DFT results

Calculations on Nb$_{2}$VAu$_{2}$ [I4/mmm] with r²SCAN+SOC yield a formation energy per atom of -0.17 eV atom⁻¹.

Calculations on NiWO4 [P2/c] (+4.5% uniaxial strain along [010]) with DFT-PBEsol yield a volume per atom of 10.6 Å3/atom. Experiment gives unstrained NiWO4 (P2/c) a volume of 10.65 Å³/atom (diffraction).

With hybrid DFT (HSE06), we obtain for Pt$_{3}$O$_{4}$ [Pm$\bar{3}$n] a density of states within about 0.4 eV of the Fermi energy of 0.295 states/eV per atom.

With DFT (r2SCAN), we obtain for Mg$_{2}$Hg$_{3}$SSe$_{4}$ [R3m] a lattice parameter a of 4.273 Å, a cell parameter along the c axis of 52.14 Å, a theoretical density of 6.032 g/cm³ and an average nearest-neighbor distance of 2.593 Å.

Calculations on Y$_{4}$Co$_{2}$InGa$_{3}$ [Cm] with DFT-PBEsol yield a density of states within about 0.2 eV of the Fermi energy of 0.750 states/eV per atom.

Calculations on Au$_{3}$Sn [Fm$\bar{3}$m] with DFT-PBEsol yield a theoretical density of 15.75 g/cm³, an average nearest-neighbor distance of 2.896 Å, a lattice parameter a of 6.688 Å and a mean bond length between the Au site and its 8 nearest neighbours of 2.896 Å.

Calculations on Ti$_{2}$WAl$_{2}$ [C2/m] with PET-OMat-S (machine-learned potential) (remark: without LO-TO splitting) yield a highest Γ-point phonon frequency of 348 cm⁻¹.

With hybrid DFT (HSE06), we obtain for Hf3PtCu2Zn3 [P-62m] (remark: doubtful: it includes the strain energy of another functional's geometry) a formation energy per atom of -0.37 eV atom⁻¹.

Calculations on Ni$_{2}$Co$_{3}$In$_{3}$ [P$\bar{6}$2m] (on the lattice of Pd2Co3In3) with optPBE-vdW yield a net magnetization of 0.57 μB/atom.

Calculations on SiGeC$_{2}$ [P3m1] (at 4 GPa) with GFN1-xTB (tight binding) yield a volume per atom of 11.5 Å3/atom.

Calculations on Cs$_{2}$CuAsCl$_{6}$ [Fm$\bar{3}$m] with DFT-PBEsol (remark: doubtful) yield a mean bond length between the As site and its 4 nearest neighbours of 2.527 Å.

With DFT (r2SCAN), we obtain for Fe$_{3}$Sn [P6$_{3}$/mmc] (+0.5% biaxial strain in the (10-10) plane) a net magnetization of 1.99 μB/atom. In the lab, Fe3Sn (P63/mmc) shows a net moment of 1.7 μB/atom (at 2 K, by SQUID magnetometry, on a single crystal).

Calculations on Pt$_{3}$Ir$_{2}$Co$_{5}$ [P3m1] (+1.5% biaxial strain in the (0001) plane) with PET-OMat-S (machine-learned potential) yield a total energy per atom referenced to zero strain of 7.855 meV atom⁻¹ and a mean biaxial stress (tension positive) of 6.072 GPa.

With DFT (LDA), we obtain for TaWMoS$_{6}$ [Cm] (remark: doubtful: it includes the strain energy of another functional's geometry) a formation energy per atom of -1.20 eV atom⁻¹.

Calculations on Al$_{5}$GaInAs$_{7}$ [R3m, rhombohedral] with hybrid DFT (HSE06) yield a computed minimum direct band gap of 1.541 eV, an isotropic shear modulus μ (Hill approximation) of 42.06 GPa, a Hill-averaged Young's modulus of 105.6 GPa, a c$_{11}$ of 135.5 GPa, a c$_{12}$ of 44.05 GPa and a c$_{13}$ of 36.13 GPa.

Calculations on MgCd$_{2}$SnS$_{4}$ [Imm2] with r²SCAN+rVV10 yield a strong-absorption onset (α = 10 μm⁻¹) of 2.119 eV, a reflectivity at 589 nm of 26.75 %, a n(589 nm) of 3.066, an extinction coefficient at 589 nm of 0.460, a n(193 nm) of 1.728 and an extinction coefficient at 193 nm of 1.463.

Calculations on TiP$_{2}$O$_{6}$F$_{2}$ [P$\bar{3}$m1] with evGW0@r²SCAN yield a computed VBM–CBM gap of 5.64 eV.

Calculations on PdNS$_{2}$F$_{6}$ [Cmmm] with vdW-DF-C09 (remark: doubtful: it includes the strain energy of another functional's geometry) yield a formation energy per atom of -1.09 eV atom⁻¹.

Calculations on TaFe [Pm-3m] (spins up-up-down-down) with hybrid DFT (HSE06) (remark: doubtful) yield a relative energy ΔE (FM start = 0) of 130.6 meV per Fe atom.

With MACE-MPA-0 (machine-learned potential), we obtain for AgCrTe$_{2}$ [Cm] (remark: not the ground state) a volume per atom of 26.8 Å3/atom.

Calculations on NiSi [C2/m] with CHGNet 0.3.0 (machine-learned potential) yield a volume per atom of 12.1 Å3/atom. When NiSi (Pnma) is measured, the volume is 12.09 Å³/atom (diffraction).

Calculations on Ni$_{2}$PtAl$_{3}$ [P3m1] (-1% biaxial strain in the (10-10) plane) with hybrid DFT (HSE06) yield a density of states within about 0.2 eV of the Fermi energy of 0.333 states/eV per atom, a total energy per atom referenced to zero strain of 1.393 meV atom⁻¹ and a mean biaxial stress (tension positive) of -2.196 GPa.

With DFT-PBEsol, we obtain for HfTiZr4In4 [P4/m] a net magnetization of 0.15 μB/atom.

Calculations on VWO$_{2}$ [R$\bar{3}$m] with SOGGA yield a volume per atom of 10.4 Å3/atom.